DFT results

Task: estimate the PET-OMAD-S (machine-learned potential) result for Cd6SSe2Te3 (C2).
Answer: mean atomic volume 24.2 Å³ per atom

Task: estimate the DFT-r2SCAN result for O2Zr (Pbcn).
Answer: calculated direct band gap 4.843 eV
In the lab, O2Zr (monoclinic, P21/c) shows a smallest direct gap of 5.3 eV (electron energy loss spectroscopy).

Task: estimate the BLYP result for Al3Ta (I4/mmm) (on the lattice of NiAl3).
Answer: average DOS within approximately ±0.2 eV of the Fermi level 0.142 states/eV per atom

Q: What does DFT-r2SCAN give for O6SnSr2Ti (P4/mmm)?
A: The calculated direct band gap is 2.764 eV.